1. LuCoZn (Imma), on the lattice of ScCoZn: PBEsol (remark: without LO-TO splitting) ω_max(Γ) 327 cm⁻¹
2. InGa3P3Bi (R3m): MACE-MPA-0 (machine-learned potential) (remark: without LO-TO splitting) ω_max(Γ) 348 cm⁻¹
3. Na2YBiTe4 (P2/m), -1% biaxial strain in the (100) plane: r2SCAN (remark: without LO-TO splitting) ω_max(Γ) 175 cm⁻¹
4. rock-salt hafnium monocarbide (Fm-3m), +3% equibiaxial strain in (111), other strain components zero: HISS+SOC (remark: without LO-TO splitting) ω_max(Γ) 363 cm⁻¹
5. 2H-niobium disulphide, uniaxial strain ε = +1% along [11-20]: LDA (remark: without LO-TO splitting) ω_max(Γ) 413 cm⁻¹; vs experimental value: unstrained NbS2 (3-layer polytype, R3m): highest zone-centre phonon = 450 cm⁻¹ (Raman spectroscopy)
6. NaLi2P (R3m): HSE06 (remark: without LO-TO splitting) ω_max(Γ) 480 cm⁻¹
7. BiI2O2Y (P4mm): r2SCAN+D3(BJ) (remark: without LO-TO splitting) ω_max(Γ) 478 cm⁻¹
8. Ag4Br5Na (I4/mmm), biaxially strained by -1.6% in the (001) plane: HSE06 (remark: without LO-TO splitting) ω_max(Γ) 173 cm⁻¹
9. IrNbTa2 (Fm-3m): rVV10 (remark: without LO-TO splitting) ω_max(Γ) 232 cm⁻¹
10. AlCuHg2Se4 (I-42m): r2SCAN (remark: without LO-TO splitting) ω_max(Γ) 335 cm⁻¹
11. Ag4Au (Immm): HSE06 (remark: without LO-TO splitting) ω_max(Γ) 146 cm⁻¹
12. AsBr4Sb3Te4 (Cm), in the Te4Sb3AsI4 lattice: LDA (remark: without LO-TO splitting) ω_max(Γ) 193 cm⁻¹